SrBaS2O6 (Pm); HSE06; calculated maximum gap around the Fermi energy: 5.944 eV; calculated ε(lowest unoccupied) − ε(highest occupied): 5.944 eV
AlGa2N3 (P6_3mc); HSEsol; calculated maximum gap around the Fermi energy: 3.777 eV; calculated ε(lowest unoccupied) − ε(highest occupied): 3.777 eV [lab value: AlGa2N3 (alloy, P63mc): band gap 4.09 eV (film, photoluminescence peak)]
ZnHgS2 (P3m1), neutral mercury antisite on the zinc site (Hg_Zn), supercell size: 36 atoms; HSE06@PBE; calculated maximum gap around the Fermi energy: 1.447 eV; calculated ε(lowest unoccupied) − ε(highest occupied): 1.447 eV
Al4GaAsSb4 (P1); r²SCAN; calculated maximum gap around the Fermi energy: 1.150 eV; calculated ε(lowest unoccupied) − ε(highest occupied): 1.150 eV
BaI2 (P31m), neutral missing barium atom (v_Ba) (site 2 of 2), supercell size: 27 atoms; HSEsol; calculated maximum gap around the Fermi energy: 3.921 eV; calculated ε(lowest unoccupied) − ε(highest occupied): 0.114 eV; total magnetic moment per cell: 2 μB; largest atomic spin magnetic moment: 0.171 μB
SnPtS3Se (P3m1), under -0.8% of biaxial strain in the (0001) plane (on the ordered crystal's own axes); HSE06; calculated maximum gap around the Fermi energy: 1.355 eV; calculated ε(lowest unoccupied) − ε(highest occupied): 1.355 eV
matlockite-type BaFCl (P4/nmm), neutral F vacancy, 24-atom cell; GGA-PBEsol; calculated maximum gap around the Fermi energy: 4.195 eV; calculated ε(lowest unoccupied) − ε(highest occupied): 0.447 eV
GeSi3O8 (Cmmm), boron dopant on a silicon site (B_Si) (site 1 of 2), 1/12 substitution; GGA-PBEsol (remark: doubtful: the moment doesn't fit the electron count, so bands are partly filled on this k-mesh); calculated maximum gap around the Fermi energy: 3.630 eV; calculated ε(lowest unoccupied) − ε(highest occupied): 0.000 eV